First-principles data

## AlMgNi2 (P6_3/mmc, No. 194)
mBEEF results
ΔE_f: -0.39 eV atom⁻¹

## GeN2Ti3 (P6_3/mmc, No. 194), -2.25% biaxial strain in the (11-20) plane
MACE-MPA-0 (machine-learned potential) results
average volume per atom: 11.4 Å3/atom

## BaFeNiP2 (F222, No. 22)
LDA+SOC results
magnetic moment: 0.00 Bohr magnetons per atom

## Hf2N4VZr (Pmmm, No. 47), on the lattice of Hf2ZrTiN4
DFT (r2SCAN) results
DOS near E_F (about ±0.2 eV): 0.281 states/eV per atom
spin polarization ratio near the Fermi energy: -0.64 %
G_H: 166.7 GPa
Young's modulus (Voigt–Reuss–Hill average): 412.5 GPa
maximum atom-resolved spin moment: 1.949 μ_B
Poisson's ratio (Voigt–Reuss–Hill average): 0.237

## Cd4Te3S (Pm-3m)
DFT (r2SCAN) results
D_calc: 6.793 g/cc
average nearest-neighbor distance: 2.978 Å
cell length a: 5.957 Å
mean distance between the cadmium site and the 6 closest atoms: 2.978 Å

## Cd2PbSe4Zn (Pm, No. 6)
DFT (r2SCAN) results
average volume per atom: 29.4 Å3/atom

## CdPb2SnTe4 (R3m, No. 160)
PET-OMat-S (machine-learned potential) results
lowest Γ-point phonon frequency excluding acoustic modes (imaginary reported as negative): 26.25 cm-1

## BaO4PtRb2 (I-4m2, No. 119)
DFT (r2SCAN) results
D_calc: 6.317 g/cc
average nearest-neighbor distance: 2.267 Å
cell length a: 6.474 Å
cell length c: 7.117 Å
average distance from the Rb site to the atoms in its nearest-neighbour shell: 2.830 Å

## Sc3Hf2TaIr6 (Cmmm)
LDA+SOC results
average volume per atom: 16.1 Å3/atom

## iridium monosilicide (P2_1/c, No. 14), -2.4% biaxial strain in the (001) plane
BEEF-vdW results
average volume per atom: 13.8 Å3/atom
observed: unstrained IrSi (Pnma): volume 13.99 Å³/atom (diffraction)

## Co2Cu2Ni (P1)
optPBE-vdW results
remark: doubtful: it includes the strain energy of another functional's geometry
ΔE relative to the C2/m configuration: 3.031 meV atom⁻¹

## AuCo2In3Ni4 (Pm, No. 6), +0.75% biaxial strain in the (001) plane
SevenNet-l3i5 (machine-learned potential) results
average volume per atom: 15.9 Å3/atom

## Au2Ag3NiIn2 (Amm2)
MACE-MPA-0 (machine-learned potential) results
ΔE_f: -0.05 eV atom⁻¹

## Ag2Al3Cu4Pt (P3m1, No. 156)
DFT (r2SCAN) results
average volume per atom: 15.8 Å3/atom

## FeIn2 (Fddd, No. 70)
MACE-MPA-0 (machine-learned potential) results
remark: not the ground state
ΔE_f: 0.34 eV atom⁻¹

## C6H11NSe5 (P1, No. 1)
DFT (LDA) results
remark: doubtful
m_h* (harmonic average over directions): 3.375 m_0

## SrPt2SbGe (P4/nmm)
PET-OMAD-S (machine-learned potential) results
average volume per atom: 21.1 Å3/atom

## Hf2SSeTe2 (Pmm2)
DFT (r2SCAN) results
remark: doubtful
index of refraction n for 589 nm light: 3.374

## C6H8N10O10 (P-1, No. 2), -1.6% biaxial strain in the (010) plane
PBEsol+D3(BJ) results
calculated energy gap: 2.47 eV

## Ga2In4Se3Te3 (P3m1, No. 156), at 2 GPa
HSE06+D3 results
cell length a: 4.036 Å
cell length c: 24.69 Å
D_calc: 5.809 g/cc
average nearest-neighbor distance: 2.633 Å
distance from indium to the closest atom in its first coordination shell: 2.586 Å
longest In–neighbour distance in the first coordination sphere: 2.766 Å

## Hg2Pb3S4Se (I-4m2, No. 119)
DFT-PBEsol results
conduction-band effective mass: 1.00 m_0

## LuMn6Se8 (Fm-3m, No. 225)
hybrid DFT (HSE06) results
remark: not the ground state
DOS near E_F (about ±0.4 eV): 0.134 states/eV per atom
spin polarization ratio near the Fermi energy: 86.80 %
maximum atom-resolved spin moment: 4.456 μ_B

## AuLi2S2 (I4/mmm, No. 139)
vdW-DF results
ΔE_f: -0.90 eV atom⁻¹

## CrAs2S4 (P-1)
BEEF-vdW results
remark: doubtful: it includes the strain energy of another functional's geometry
ΔE_f: -0.17 eV atom⁻¹

## C7H8Te (P2_1, No. 4)
r²SCAN+D3(BJ) results
m_h* (harmonic average over directions): 2.367 m_0

## C16H11BrO (P1, No. 1)
HSE06+D3 results
calculated direct gap E_g,dir: 3.168 eV

## keatite (SiO2) (P43212), +2.4% shear strain between [001] and [110]
DFT-PBEsol results
conduction-band effective mass: 0.53 m_0
observed: SiO2 (amorphous): electron mass 0.5 m_e (film, tunnelling effective mass, thermally grown thin oxide, Fowler-Nordheim tunnelling)

## Ge2NbSc2Ti (P-4m2, No. 115), -3% biaxial strain in the (001) plane
DFT (r2SCAN) results
average volume per atom: 18.0 Å3/atom

## B2 CoFe
mBEEF results
remark: doubtful: it includes the strain energy of another functional's geometry
ΔE_f: -0.27 eV atom⁻¹

## FeMo4W5 (P4/mmm, No. 123), on the lattice of Nb5Mo4Fe
PBEsol+DMFT results
long-time d-shell moment in the paramagnet (maximum over sites): 1.790 μ_B
instantaneous d-shell moment (maximum over sites): 2.264 μ_B

## Ruddlesden-Popper barium orthostannate, +2% uniaxial strain along [110]
DFT (r2SCAN) results
conduction-band effective mass: 0.40 m_0

## CdPb3Se4 (Amm2, No. 38)
rev-vdW-DF2 results
calculated energy gap: 0.43 eV